compound, symmetry, system, expt., functional, remark, result
NiWO4, P2/c, +1.5% uniaxial strain along [010], "NiWO4 (P2/c): ordered moment = 2.25 μB (for Ni, by neutron diffraction, on a single crystal)", WC, -, largest spin moment on one atom 1.566 μB
MnZn2WO6, P1, spins parallel, -, PBEsol, -, largest spin moment on one atom 4.256 μB
Pb₂FeNbO₆ (lead iron niobium oxide), "Fm3̄m, #225", +0.8% [110] uniaxial strain, "unstrained PbFe0.5Nb0.5O3 (alloy, rhombohedral perovskite, R3): ordered moment = 0.8 μB (polycrystal, for Fe, 77 K, neutron diffraction)", r2SCAN, not the ground state, "largest spin moment on one atom 4.137 μB; energy relative to the unstrained cell 0.491 meV/atom; uniaxial stress, positive in tension 1.703 GPa"
CuTaVO₆ (copper tantalum vanadium oxide), "P1, #1", -, -, LDA+U, not the ground state, largest spin moment on one atom 0.680 μB
Li₂MnCl₄ (lithium manganese chloride), "I4̄2m, #121", under biaxial strain of +0.8% in the (001) plane, -, WC, -, largest spin moment on one atom 4.282 μB
Pr₂S₂Te, "I4/mmm, #139", -, -, PBEsol, -, largest spin moment on one atom 1.936 μB
FeCsI₂Br, "C2/m, #12", "two-up, one-down spin sequence", -, HSE06, -, largest spin moment on one atom 3.506 μB; energy relative to the parallel start -0.563 meV per Fe atom
CuGeF₄, "C2/c, #15", -, -, AM05, -, largest spin moment on one atom 0.653 μB
CrBiO₃ (chromium bismuth oxide), "Pm3̄m, #221", at the lattice parameters of TiBiO₃, "unstrained CrBiO3 (monoclinic distorted perovskite, C2/c): ordered moment = 2.55 μB (powder, for Cr, neutron diffraction)", HSE06, -, largest spin moment on one atom 2.555 μB
alpha-TeVO₄, -, under biaxial strain of +0.5% in the (100) plane, -, r2SCAN, -, "largest spin moment on one atom 1.037 μB; energy relative to the unstrained cell 0.266 meV/atom; mean in-plane stress, positive in tension 0.978 GPa"
BaCr₂O₅ (barium chromium oxide), "Pmmn, #59", +1.5% [001] uniaxial strain, -, PBEsol, doubtful: the result may have an error that comes from the set-up or the analysis, largest spin moment on one atom 1.471 μB
Cs₂FeF₆ (cesium iron fluoride), "P3̄m1, #164", AFM stacking of FM (101̄1) layers, -, HSE12s, -, largest spin moment on one atom 3.765 μB
cubic perovskite lanthanum cobaltite, -, -, -, PBEsol+SOC, doubtful, largest spin moment on one atom 1.404 μB
RbFeF6, R-3m, on the lattice of RbRuF6, -, HSE06, -, largest spin moment on one atom 2.737 μB
La₃FeInS₇ (lanthanum iron indium sulfide), "P6₃, #173", -, -, SCAN+rVV10, not the ground state, largest spin moment on one atom 3.418 μB
MnCs₂Cl₅Br, "I4mm, #107", "spiral magnetic structure, 120° turn angle", -, PBEsol+U, -, largest spin moment on one atom 3.090 μB; energy relative to the parallel start -1.127 meV per Mn atom